First-principles data

| formula | space group | system | functional | volume [Å³/atom] | experiment |
|---|---|---|---|---|---|
| RuAl3 | P63/mmc | - | DFT-r2SCAN | 15 | - |
| Nb5In11 | P4mm | - | MACE-MPA-0 (machine-learned potential) | 21 | - |
| Zn3Se2Te | I-4m2 | +1% uniaxial strain along [100] | DFT-r2SCAN | 25 | - |
| Ga2 Hf1 Mg1 Pt4 | No. 38 | - | MACE-MPA-0 (machine-learned potential) | 17 | - |
| Ba1 N2 Y2 | No. 139 | - | DFT-r2SCAN | 23 | - |
| Ag1 Al1 Ge1 S4 | No. 82 | +2% strain applied along the [001] axis | DFT-r2SCAN | 23 | - |
| Cu1 Sn2 Te3 | No. 71 | +2.4% strain applied along the [100] axis | PET-OMAD-S (machine-learned potential) | 27 | - |
| La2 S2 Te1 | No. 71 | - | DFT-HSE06 | 36 | - |
| LiZrCoPb | P4/nmm | - | DFT-r2SCAN | 17 | - |
| Ag2 Ba1 S2 Se1 Te1 V1 | No. 1 | - | DFT-PBEsol | 25 | - |
| PtCo4Ni3 | Pmm2 | - | DFT-PBEsol | 11 | - |
| hcp scandium | - | - | DFT-r2SCAN | 25 | volume = 24.97 Å³/atom (diffraction) |
| triuranium silicide (U3Si) | No. 139 | - | r2SCAN+SOC | 19 | U3Si (Pm-3m): volume = 20.52 Å³/atom (diffraction) |
| Al1 In1 N5 Sc3 | No. 160 | - | DFT (LDA) | 11 | - |
| Mo1 N3 Ti2 | No. 71 | under 3 GPa pressure | DFT (LDA) | 9 | - |
| As2 Cd1 La1 Li1 | No. 156 | biaxially strained by -1.5% in the (0001) plane | DFT-r2SCAN | 24 | - |